{"compound": "indium gallium aluminum nitride InGaAlN3", "space_group": "P3m1, #156", "method": "PBEsol", "bulk modulus [GPa]": 168}
{"compound": "rubidium copper indium fluoride RbCuInF6", "space_group": "P312, #149", "method": "HSEsol", "total magnetic moment per atom [μB per atom]": 0.11}
{"compound": "K2Mg2SbBi", "space_group": "I-4m2", "method": "r2SCAN", "E_f [eV atom⁻¹]": -0.68}
{"compound": "Li2Ba2PBi", "space_group": "P-6m2", "method": "PBEsol", "remark": "without LO-TO splitting", "highest phonon wavenumber at q = 0 (without LO–TO splitting) [1/cm]": 383}
{"compound": "BaCa3Rh6Cu2 intermetallic", "space_group": "R3m, #160", "method": "PBEsol", "average DOS within approximately ±0.4 eV of the Fermi level [states/eV per atom]": 0.888}
{"compound": "NbZnGa intermetallic", "space_group": "P6_3/mmc, #194", "method": "PBEsol", "average DOS within approximately ±0.2 eV of the Fermi level [states/eV per atom]": 0.818}
{"compound": "MnFe2Sn", "space_group": "P4/mmm", "method": "SevenNet-0 (machine-learned potential)", "remark": "doubtful: it relaxed to a cell whose proportions differ from the given one's by over 8%", "G_Hill [GPa]": 15.13, "polycrystalline Young's modulus (Hill) [GPa]": 43.57, "maximum zone-centre vibrational frequency of the computational cell [1/cm]": 234.7, "Hill-averaged Poisson ratio": 0.440, "isotropic aggregate VP [km/s]": 4.043, "transverse acoustic velocity vT in polycrystalline form [km/s]": 1.325}
{"compound": "Hf3TiAu6 intermetallic", "space_group": "Amm2, #38", "method": "PBEsol", "total magnetic moment per atom [μB per atom]": 0.07}
{"compound": "Ag2Au6GeSb", "space_group": "C2", "system": "on the lattice of Ag2Au6InSb", "method": "HSE06", "calculated bandgap energy [eV]": 0.00}
{"compound": "chalcopyrite copper aluminium ditelluride", "system": "under uniaxial strain of -0.8% in the [100] direction", "method": "PBEsol", "hole effective mass mh* harmonically averaged over directions [m_e]": 0.261, "elastic strain energy [meV/atom]": 0.257, "uniaxial stress σ (positive in tension) [GPa]": -0.360}
{"compound": "Ga2AlPTe3", "space_group": "Cm, #8", "method": "PBEsol", "calculated bandgap energy [eV]": 0.00}
{"compound": "Ce2AgAuSn2 intermetallic", "space_group": "P3m1, #156", "method": "PBEsol", "remark": "doubtful", "average DOS within approximately ±0.2 eV of the Fermi level [states/eV per atom]": 2.453}
{"compound": "ruthenium platinum cobalt germanide RuPt2CoGe2", "space_group": "P-6m2, #187", "method": "r2SCAN", "E_f [eV atom⁻¹]": -0.05}
{"compound": "copper selenophosphate", "space_group": "Pmn2_1, #31", "method": "PBE0-1/3", "calculated minimum direct band gap [eV]": 2.418, "lab value": "band gap 1.35 eV (optical band gap)"}
{"compound": "Ti3Ni2In3 intermetallic", "space_group": "P-62m, #189", "method": "PBEsol", "volume per atom [A^3/atom]": 16.4}
{"compound": "RhC6N6H3", "space_group": "P-31m, #162", "system": "ε_biax = +1.2% in the (0001) plane", "method": "PBEsol", "hole effective mass mh* harmonically averaged over directions [m_e]": 2.771, "elastic strain energy [meV/atom]": 0.066, "average of the two in-plane principal stresses (tension taken as positive) [GPa]": 0.175}
{"compound": "CFN", "space_group": "Pmmn", "method": "r²SCAN+D3(BJ)-ATM", "E_f [eV atom⁻¹]": -0.11}
{"compound": "Pd7Si", "space_group": "Fm-3m", "method": "TM", "average DOS within approximately ±0.2 eV of the Fermi level [states/eV per atom]": 1.232}
{"compound": "MoCo3Si4", "space_group": "R3", "system": "-1% biaxial strain in the (0001) plane", "method": "PBEsol", "average DOS within approximately ±0.2 eV of the Fermi level [states/eV per atom]": 0.738, "elastic strain energy [meV/atom]": 2.507, "average of the two in-plane principal stresses (tension taken as positive) [GPa]": -3.458}
{"compound": "LaSeBr", "space_group": "Pnma, #62", "system": "cell parameters taken from LaSeCl", "method": "HSE06", "calculated bandgap energy [eV]": 1.79}
{"compound": "monoclinic zinc tungsten oxide", "method": "HSE06", "volume per atom [A^3/atom]": 11.1, "lab value": "volume 11.03 Å³/atom (diffraction)"}
{"compound": "C2N2S", "space_group": "Cmce, #64", "method": "rVV10", "hole effective mass mh* harmonically averaged over directions [m_e]": 1.900}
{"compound": "wurtzite cadmium monoxide", "space_group": "P6_3mc, #186", "method": "PET-OMat-S+D3(BJ) (machine-learned potential)", "volume per atom [A^3/atom]": 16.7, "lab value": "CdO (Fm-3m): volume 12.95 Å³/atom (diffraction)"}
{"compound": "sodium manganese tin selenide Na2MnSnSe4", "space_group": "I-4, #82", "method": "MACE-MPA-0 (machine-learned potential)", "remark": "doubtful: it relaxed to a cell whose proportions differ from the given one's by over 8%", "E_f [eV atom⁻¹]": -0.72}
{"compound": "molybdenum zirconium titanium selenide MoZrTiSe6", "space_group": "Cm, #8", "method": "HSE06", "calculated bandgap energy [eV]": 0.00}
{"compound": "In2Al5P3As4", "space_group": "R3m", "method": "r2SCAN", "E_f [eV atom⁻¹]": -0.56}
{"compound": "Fe4SiGe3", "space_group": "Im-3m, #229", "method": "MACE-MPA-0 (machine-learned potential)", "volume per atom [A^3/atom]": 11.3}
{"compound": "sodium beryllium arsenide NaBeAs", "space_group": "P6_3/mmc, #194", "system": "ε_biax = -1% in the (10-10) plane", "method": "PET-OMAD-S (machine-learned potential)", "volume per atom [A^3/atom]": 18.3, "lab value": "unstrained NaBeAs (P63/mmc): volume 18.85 Å³/atom (diffraction)"}
{"compound": "hafnium vanadium sulfide HfVS4", "space_group": "P-3m1, #164", "method": "LDA", "total magnetic moment per atom [μB per atom]": 0.15}
{"compound": "barium bismuth tantalum oxide Ba2BiTaO6", "space_group": "R-3, #148", "method": "r2SCAN", "energy relative to the Pmm2 phase [meV/atom]": -132.6}
{"compound": "C4H5N3O2", "space_group": "P1, #1", "system": "under 6 GPa", "method": "r²SCAN+D3(BJ)", "hole effective mass mh* harmonically averaged over directions [m_e]": 1.435}
{"compound": "copper zinc zirconium selenide Cu2ZnZrSe4", "space_group": "C2, #5", "method": "r2SCAN", "volume per atom [A^3/atom]": 23.1}